Calculated properties

BaCdAu2Ga [I-4m2] / r²SCAN / atomic volume 24.6 A^3/atom
PbSnSSe [P2/m], +1.6% biaxial strain in the (010) plane, other dimensions held / r²SCAN / average nearest-neighbour interatomic distance 3.008 Å / shortest center-to-vertex distance in the S coordination polyhedron 2.993 Å / maximum first-shell S–neighbour separation r_max 3.080 Å
Mn4Al3Si [P4/mmm], +2.25% biaxial strain in the (001) plane, other dimensions held / MACE-MPA-0 (machine-learned potential) (remark: doubtful: it relaxed to a cell whose proportions differ from the given one's by over 8%) / wavenumber of the lowest-lying optical phonon at the Brillouin zone centre (negative if imaginary) 89.01 cm-1
Al3PAs2 [P63mc] / PBEsol / directionally averaged long-wavelength refractive index 3.026
Ti4GaN2S [P-6m2] / TM / near-Fermi-level density of states (DOS, window half-width ≈ 0.2 eV) 0.493 states/eV per atom
BaCu2GeS4 [P3121], at 2 GPa / HSE06 / theoretical band gap Eg 2.48 eV; vs observed: BaCu2GeS4 (P3121) at ambient pressure: band gap = 2.49 eV (UV-vis diffuse reflectance)
Hf2Ti3Mn [R-3m] / MACE-MPA-0 (machine-learned potential) / shear modulus (VRH average) 49.24 GPa / isotropic Young's modulus in the Voigt–Reuss–Hill (VRH) scheme 132.5 GPa / elastic stiffness coefficient c11 208.7 GPa / elastic stiffness coefficient c12 87.72 GPa / elastic stiffness coefficient c13 119.7 GPa / elastic stiffness coefficient c33 219.9 GPa
KF2 [R-3m] / PBEsol / wavenumber of the lowest-lying optical phonon at the Brillouin zone centre (negative if imaginary) 57.70 cm-1 / relative permittivity εr (electronic contribution, averaged over directions) 2.560 / directionally averaged long-wavelength refractive index 1.600
SnO [Pmn21], +0.75% shear strain between [100] and [010] / r2SCAN+rVV10 (remark: without LO-TO splitting) / highest Γ-point phonon frequency 527 cm-1
Sr2IrRuFe2Sn4 [C222] / PBEsol+DMFT / largest long-lived d-shell local moment in the paramagnetic state 1.828 μ_B / max. d-shell μ_inst 2.327 μ_B / quasiparticle mass enhancement 3.299
Cu2HgPbS4 [I-42m] / r²SCAN / unit-cell edge length a 5.628 Å / c lattice constant 11.21 Å / mass density 6.200 g cm⁻³ / average nearest-neighbour interatomic distance 2.371 Å / shortest center-to-vertex distance in the S coordination polyhedron 2.299 Å / maximum first-shell S–neighbour separation r_max 2.605 Å
MgCu2HfTe4 [I-42m] / r2SCAN+D3(BJ) / atomic volume 29.3 A^3/atom
α-MgCl2 [R-3m], +1.8% shear strain between [1-100] and [11-20] / HSE06+D3 / average nearest-neighbour interatomic distance 2.486 Å / shortest center-to-vertex distance in the Mg coordination polyhedron 2.486 Å / maximum first-shell Mg–neighbour separation r_max 2.510 Å
Y3SbS2 [Immm] / r2SCAN+D3(BJ) / formation energy per atom -2.01 eV/atom
La2Sc3P4As [Imm2] / HSE06 / near-Fermi-level density of states (DOS, window half-width ≈ 0.2 eV) 0.058 states/eV per atom
In2Te [Cmcm] / r²SCAN / wavenumber of the lowest-lying optical phonon at the Brillouin zone centre (negative if imaginary) 23.90 cm-1